Simulation summary

We ran r2SCAN on CuGe<sub>2</sub>La<sub>2</sub>Pd in P-6m2 (using the La<sub>2</sub>NiCuGe<sub>2</sub> cell parameters) and found that its basal-plane ρ<sub>e</sub>-ph at 300 K is 26.51 μΩ-cm, its phonon-induced electrical resistivity in the c direction at 300 K is 623.8 μΩ-cm, its electron-phonon mass enhancement parameter λ is 0.328 and its mean free path l<sub>e</sub> of conduction electrons at 300 K is 7.685 nm.
We ran PBEsol on COZr<sub>2</sub> in R-3m (under uniaxial strain of +1% in the [0001] direction, other dimensions fixed) and found that its basal-plane ρ<sub>e</sub>-ph at 300 K is 12.06 μΩ-cm, its phonon-induced electrical resistivity in the c direction at 300 K is 34.06 μΩ-cm, its electron-phonon mass enhancement parameter λ is 0.452 and its mean free path l<sub>e</sub> of conduction electrons at 300 K is 7.896 nm.
We ran PBEsol on C14 Be<sub>2</sub>W and found that its basal-plane ρ<sub>e</sub>-ph at 300 K is 39.27 μΩ-cm, its phonon-induced electrical resistivity in the c direction at 300 K is 25.37 μΩ-cm, its electron-phonon mass enhancement parameter λ is 0.532 and its mean free path l<sub>e</sub> of conduction electrons at 300 K is 5.977 nm. Experiment gives it an electron–phonon coupling constant of 0.44 (polycrystal, by McMillan's formula, McMillan formula with Tc = 1.05 K).
When TiNb2Ta2N5 in P3m1 (on the lattice of TiNb2Mo2N5) is calculated with r2SCAN, the basal-plane ρ<sub>e</sub>-ph at 300 K is 30.18 μΩ-cm, the phonon-induced electrical resistivity in the c direction at 300 K is 158.6 μΩ-cm, the electron-phonon mass enhancement parameter λ is 0.356 and the mean free path l<sub>e</sub> of conduction electrons at 300 K is 12.38 nm.
When SiSn<sub>2</sub>Ti<sub>3</sub>Zr<sub>3</sub> in P-62m is calculated with r2SCAN (remark: doubtful), the basal-plane ρ<sub>e</sub>-ph at 300 K is 107.1 μΩ-cm, the phonon-induced electrical resistivity in the c direction at 300 K is 37.25 μΩ-cm, the electron-phonon mass enhancement parameter λ is 0.228 and the mean free path l<sub>e</sub> of conduction electrons at 300 K is 5.326 nm.
When HfNi<sub>2</sub>Si<sub>2</sub> in I4/mmm is calculated with r2SCAN, the basal-plane ρ<sub>e</sub>-ph at 300 K is 15.55 μΩ-cm, the phonon-induced electrical resistivity in the c direction at 300 K is 8.376 μΩ-cm, the electron-phonon mass enhancement parameter λ is 0.303 and the mean free path l<sub>e</sub> of conduction electrons at 300 K is 8.789 nm.
When LaLu<sub>2</sub>Zn in P4mm (using the LaSc<sub>2</sub>Zn cell parameters) is calculated with PBEsol, the basal-plane ρ<sub>e</sub>-ph at 300 K is 47.41 μΩ-cm, the phonon-induced electrical resistivity in the c direction at 300 K is 115.1 μΩ-cm, the electron-phonon mass enhancement parameter λ is 0.625 and the mean free path l<sub>e</sub> of conduction electrons at 300 K is 2.585 nm.
When GeScZr in P4/nmm is calculated with r2SCAN, the basal-plane ρ<sub>e</sub>-ph at 300 K is 36.70 μΩ-cm, the phonon-induced electrical resistivity in the c direction at 300 K is 99.07 μΩ-cm, the electron-phonon mass enhancement parameter λ is 0.394 and the mean free path l<sub>e</sub> of conduction electrons at 300 K is 4.828 nm.
We ran r2SCAN on Ta2Nb3TiC6 in P3m1 and found that its basal-plane ρ<sub>e</sub>-ph at 300 K is 25.48 μΩ-cm, its phonon-induced electrical resistivity in the c direction at 300 K is 26.27 μΩ-cm, its electron-phonon mass enhancement parameter λ is 0.858 and its mean free path l<sub>e</sub> of conduction electrons at 300 K is 3.515 nm.
We ran PBEsol on Al<sub>3</sub>Li<sub>2</sub>NiY<sub>3</sub> in P-62m (using the Y<sub>3</sub>NiZn<sub>2</sub>Al<sub>3</sub> cell parameters) and found that its basal-plane ρ<sub>e</sub>-ph at 300 K is 96.83 μΩ-cm, its phonon-induced electrical resistivity in the c direction at 300 K is 63.25 μΩ-cm, its electron-phonon mass enhancement parameter λ is 0.488 and its mean free path l<sub>e</sub> of conduction electrons at 300 K is 2.165 nm.
When BaInPdSn<sub>2</sub> in I4mm is calculated with r2SCAN, the basal-plane ρ<sub>e</sub>-ph at 300 K is 24.86 μΩ-cm, the phonon-induced electrical resistivity in the c direction at 300 K is 21.83 μΩ-cm, the electron-phonon mass enhancement parameter λ is 0.331 and the mean free path l<sub>e</sub> of conduction electrons at 300 K is 11.35 nm.
When BaCaGa<sub>2</sub>Zn<sub>2</sub> in P-3m1 is calculated with r2SCAN, the basal-plane ρ<sub>e</sub>-ph at 300 K is 32.80 μΩ-cm, the phonon-induced electrical resistivity in the c direction at 300 K is 42.31 μΩ-cm, the electron-phonon mass enhancement parameter λ is 0.353 and the mean free path l<sub>e</sub> of conduction electrons at 300 K is 7.302 nm.
We ran r2SCAN on Hf<sub>2</sub>NPd in P6<sub>3</sub>/mmc and found that its basal-plane ρ<sub>e</sub>-ph at 300 K is 48.24 μΩ-cm, its phonon-induced electrical resistivity in the c direction at 300 K is 54.98 μΩ-cm, its electron-phonon mass enhancement parameter λ is 0.635 and its mean free path l<sub>e</sub> of conduction electrons at 300 K is 2.736 nm.
When BaYTe2 in R-3m is calculated with r2SCAN, the basal-plane ρ<sub>e</sub>-ph at 300 K is 28.07 μΩ-cm, the phonon-induced electrical resistivity in the c direction at 300 K is 32.75 μΩ-cm, the electron-phonon mass enhancement parameter λ is 0.295 and the mean free path l<sub>e</sub> of conduction electrons at 300 K is 7.951 nm.
When AlHfInTi in P4mm is calculated with r2SCAN, the basal-plane ρ<sub>e</sub>-ph at 300 K is 15.53 μΩ-cm, the phonon-induced electrical resistivity in the c direction at 300 K is 70.00 μΩ-cm, the electron-phonon mass enhancement parameter λ is 0.332 and the mean free path l<sub>e</sub> of conduction electrons at 300 K is 6.117 nm.
When AgAuCuIn in P4<sub>2</sub>/mmc is calculated with r2SCAN, the basal-plane ρ<sub>e</sub>-ph at 300 K is 7.465 μΩ-cm, the phonon-induced electrical resistivity in the c direction at 300 K is 10.76 μΩ-cm, the electron-phonon mass enhancement parameter λ is 0.472 and the mean free path l<sub>e</sub> of conduction electrons at 300 K is 11.70 nm.
We ran r2SCAN on AlCuNi<sub>2</sub> in P4/mmm and found that its basal-plane ρ<sub>e</sub>-ph at 300 K is 10.71 μΩ-cm, its phonon-induced electrical resistivity in the c direction at 300 K is 6.292 μΩ-cm, its electron-phonon mass enhancement parameter λ is 0.115 and its mean free path l<sub>e</sub> of conduction electrons at 300 K is 21.57 nm.
We ran PBEsol on P<sub>2</sub>Ru<sub>2</sub>Y in I4/mmm and found that its basal-plane ρ<sub>e</sub>-ph at 300 K is 25.59 μΩ-cm, its phonon-induced electrical resistivity in the c direction at 300 K is 10.97 μΩ-cm, its electron-phonon mass enhancement parameter λ is 0.323 and its mean free path l<sub>e</sub> of conduction electrons at 300 K is 9.680 nm.
We ran r2SCAN on Ge<sub>2</sub>Si<sub>2</sub>VW in P4mm and found that its basal-plane ρ<sub>e</sub>-ph at 300 K is 15.12 μΩ-cm, its phonon-induced electrical resistivity in the c direction at 300 K is 45.16 μΩ-cm, its electron-phonon mass enhancement parameter λ is 0.201 and its mean free path l<sub>e</sub> of conduction electrons at 300 K is 10.82 nm.
We ran PBEsol on AlGa<sub>2</sub>Ti in I-4m2 (using the ZrGa<sub>2</sub>Al cell parameters) and found that its basal-plane ρ<sub>e</sub>-ph at 300 K is 14.42 μΩ-cm, its phonon-induced electrical resistivity in the c direction at 300 K is 17.48 μΩ-cm, its electron-phonon mass enhancement parameter λ is 0.241 and its mean free path l<sub>e</sub> of conduction electrons at 300 K is 10.37 nm.
We ran r2SCAN on GaMgNi<sub>2</sub> in P4/mmm and found that its basal-plane ρ<sub>e</sub>-ph at 300 K is 7.970 μΩ-cm, its phonon-induced electrical resistivity in the c direction at 300 K is 10.05 μΩ-cm, its electron-phonon mass enhancement parameter λ is 0.339 and its mean free path l<sub>e</sub> of conduction electrons at 300 K is 12.85 nm.
We ran r2SCAN on CCdTi<sub>2</sub> MAX phase and found that its basal-plane ρ<sub>e</sub>-ph at 300 K is 11.73 μΩ-cm, its phonon-induced electrical resistivity in the c direction at 300 K is 63.37 μΩ-cm, its electron-phonon mass enhancement parameter λ is 0.233 and its mean free path l<sub>e</sub> of conduction electrons at 300 K is 9.586 nm.
We ran r2SCAN on GaInScY in P4mm and found that its basal-plane ρ<sub>e</sub>-ph at 300 K is 36.62 μΩ-cm, its phonon-induced electrical resistivity in the c direction at 300 K is 40.04 μΩ-cm, its electron-phonon mass enhancement parameter λ is 0.371 and its mean free path l<sub>e</sub> of conduction electrons at 300 K is 5.680 nm.
We ran PBEsol on RhRu<sub>5</sub> in P-62m and found that its basal-plane ρ<sub>e</sub>-ph at 300 K is 11.61 μΩ-cm, its phonon-induced electrical resistivity in the c direction at 300 K is 8.366 μΩ-cm, its electron-phonon mass enhancement parameter λ is 0.428 and its mean free path l<sub>e</sub> of conduction electrons at 300 K is 7.537 nm.
When HfMoCN in P31m is calculated with r2SCAN, the basal-plane ρ<sub>e</sub>-ph at 300 K is 105.2 μΩ-cm, the phonon-induced electrical resistivity in the c direction at 300 K is 90.99 μΩ-cm, the electron-phonon mass enhancement parameter λ is 0.851 and the mean free path l<sub>e</sub> of conduction electrons at 300 K is 2.147 nm.
We ran r2SCAN on NbS in P-6m2 and found that its basal-plane ρ<sub>e</sub>-ph at 300 K is 23.57 μΩ-cm, its phonon-induced electrical resistivity in the c direction at 300 K is 13.04 μΩ-cm, its electron-phonon mass enhancement parameter λ is 0.604 and its mean free path l<sub>e</sub> of conduction electrons at 300 K is 4.606 nm.
We ran r2SCAN on Ga<sub>2</sub>PtSiSr in I4mm and found that its basal-plane ρ<sub>e</sub>-ph at 300 K is 19.65 μΩ-cm, its phonon-induced electrical resistivity in the c direction at 300 K is 21.17 μΩ-cm, its electron-phonon mass enhancement parameter λ is 0.517 and its mean free path l<sub>e</sub> of conduction electrons at 300 K is 7.093 nm.
We ran r2SCAN on NbZn2Ag in P4/mmm and found that its basal-plane ρ<sub>e</sub>-ph at 300 K is 10.89 μΩ-cm, its phonon-induced electrical resistivity in the c direction at 300 K is 20.01 μΩ-cm, its electron-phonon mass enhancement parameter λ is 0.321 and its mean free path l<sub>e</sub> of conduction electrons at 300 K is 10.09 nm.
We ran r2SCAN on AgAu<sub>2</sub>Mg<sub>2</sub>Sc<sub>2</sub>Zn in P-4m2 and found that its basal-plane ρ<sub>e</sub>-ph at 300 K is 19.44 μΩ-cm, its phonon-induced electrical resistivity in the c direction at 300 K is 20.10 μΩ-cm, its electron-phonon mass enhancement parameter λ is 0.418 and its mean free path l<sub>e</sub> of conduction electrons at 300 K is 6.339 nm.
We ran r2SCAN on Ta2Nb2CN in P-3m1 and found that its basal-plane ρ<sub>e</sub>-ph at 300 K is 21.28 μΩ-cm, its phonon-induced electrical resistivity in the c direction at 300 K is 15.14 μΩ-cm, its electron-phonon mass enhancement parameter λ is 0.455 and its mean free path l<sub>e</sub> of conduction electrons at 300 K is 6.882 nm.
When BaPdSi3 in I4mm is calculated with r2SCAN, the basal-plane ρ<sub>e</sub>-ph at 300 K is 21.34 μΩ-cm, the phonon-induced electrical resistivity in the c direction at 300 K is 50.12 μΩ-cm, the electron-phonon mass enhancement parameter λ is 0.605 and the mean free path l<sub>e</sub> of conduction electrons at 300 K is 6.244 nm.
When GeInPt<sub>6</sub> in I-42m is calculated with PBEsol (remark: doubtful), the basal-plane ρ<sub>e</sub>-ph at 300 K is 46.43 μΩ-cm, the phonon-induced electrical resistivity in the c direction at 300 K is 52.35 μΩ-cm, the electron-phonon mass enhancement parameter λ is 0.409 and the mean free path l<sub>e</sub> of conduction electrons at 300 K is 4.525 nm.